formula, symmetry, system, method, remark, calculated VBM–CBM gap [eV], measured
rock-salt GeS, Fm-3m, -, LDA+SOC, doubtful: so small a gap may close between the k-points, 0.05, GeS (Pnma): band gap = 1.65 eV
trigonal NbHf4, "P-3m1, no. 164", -, DFT-LDA, -, 0.00, -
GaAl3N4, P3m1, -1.5% biaxial strain in the (0001) plane, revPBE+D3(BJ), -, 3.45, "GaAl3N4 (alloy, P63mc): band gap = 5.2 eV (film, doped, 295 K, photoluminescence)"
orthorhombic HFeS2, "Cmcm, no. 63", -, LDA (VWN), doubtful, 0.00, -
tetragonal Al4Sr, "I4/mmm, no. 139", biaxially strained by +1.6% in the (100) plane, DFT (PBEsol), -, 0.00, -
AlN, F-43m, -, GW (G0W0@PBEsol), -, 4.78, "band gap = 5.4 eV (zincblende, 298 K)"
orthorhombic ordered Ga0.8Al0.2P, "Imm2, no. 44", "-1.5% equibiaxial strain in (010), other strain components zero", DFT (PBEsol), -, 1.37, -
monoclinic bismuth tantalate (BiTaO4), "C2/c, no. 15", -, PBE0@PBE, -, 5.07, BiTaO4 (phase not stated): band gap = 2.6 eV
Hf3Zr2N5, R-3m, -, MS2, -, 0.00, -
BN, P-6m2, +3% biaxial strain in the (0001) plane, GW (G0W0@LDA), -, 5.56, unstrained BN (P-6m2): optical gap = 6.04 eV (deep-UV cryogenic micro-photoluminescence of the exciton)
SnPt2S6, P-31m, -2% biaxial strain in the (0001) plane, GW (G0W0@PBE), -, 1.95, -
trigonal ZnPbSe2, "P3m1, no. 156", -, DFT (PBE), -, 0.75, -